r2SCAN run on AlGaN2 [P3m1] finished: calculated density = 4.742 g/cm³, average nearest-neighbor distance = 1.906 Å, lattice parameter a = 3.145 Å, c-axis length = 5.097 Å, average of the 4 shortest interatomic distances from the Al site = 1.901 Å
MACE-MPA-0 (machine-learned potential) run on Ge3Si3N8 [R3], +2.4% biaxial strain in the (10-10) plane finished: V/N = 11.1 Å3/atom
PBE+D3(BJ) run on 3R-MoSe2, under biaxial strain of -0.75% in the (0001) plane (remark: without LO-TO splitting) finished: highest-frequency Γ mode without LO–TO splitting = 348 cm^-1; vs measured: MoSe2 (bilayer, P63/mmc): highest zone-centre phonon 354 cm⁻¹ (few layers, 2 layers, 4 K, near-resonant Raman)
HSE06 run on Ca2ZrTiO6 [Fm-3m] finished: computed min. direct gap = 3.996 eV
PBE+D3(BJ) run on Hf3SSe5 [P3m1] finished: computed min. direct gap = 1.197 eV
PBEsol run on Na4CuTl3 [P-4m2] finished: V/N = 23.5 Å3/atom
PBE run on NbSiC2 [R3m], strained +4.5% in shear between [1-100] and [11-20] finished: average nearest-neighbor distance = 1.957 Å, shortest center-to-vertex distance in the Si coordination polyhedron = 1.912 Å, distance from Si to its farthest first-shell neighbor = 1.957 Å
PBEsol run on ScInAlN3 [P4mm] finished: computed energy band gap = 0.00 eV
RPBE run on MoPt2Ni2Si4 [P3m1], on the lattice of CoPt2Ni2Si4 finished: DOS within ~0.2 eV of E_F = 0.625 states/eV per atom
PET-OMAD-S (machine-learned potential) run on Hf2Zr3C5 [R-3m] (remark: without LO-TO splitting) finished: highest-frequency Γ mode without LO–TO splitting = 663 cm^-1
MACE-MPA-0 (machine-learned potential) run on Hf3Zr2N5 [R-3m] finished: G_VRH = 130.5 GPa, Young's modulus E in the Hill approximation = 335.9 GPa, elastic stiffness coefficient c11 = 434.9 GPa, elastic stiffness coefficient c12 = 172.0 GPa, elastic stiffness coefficient c13 = 191.5 GPa, elastic stiffness coefficient c33 = 392.7 GPa
PBEsol run on SrTiO3 [P4mm] finished: V/N = 11.8 Å3/atom; vs measured: SrTiO3 (Pm-3m): volume 11.91 Å³/atom (diffraction)
PBEsol run on Ag2HgI4 [I-4], +2.4% biaxial strain in the (001) plane, other dimensions held finished: average nearest-neighbor distance = 2.808 Å, shortest center-to-vertex distance in the Ag coordination polyhedron = 2.803 Å, distance from Ag to its farthest first-shell neighbor = 2.809 Å
PBEsol run on cubic V4GaS8 finished: magnetic moment = 0.36 μB/atom; vs measured: saturation moment per atom 0.062 μB
r²SCAN+rVV10 run on hexagonal InGaO3 finished: computed energy band gap = 2.13 eV; vs measured: InGaO3 (β-Ga2O3 type, C2/m): band gap 3.3 eV (approximate)
PBE run on CoPd [Fd-3m] finished: DOS within ~0.4 eV of E_F = 1.238 states/eV per atom, DOS spin polarization near E_F = -72.25 %, maximum site-projected spin moment = 1.901 μ_B, total energy with respect to the R-3m-ordered phase = 2.321 meV/atom; vs measured: CoPd (phase not stated): ordered moment 2 μB (for Co, neutron diffraction)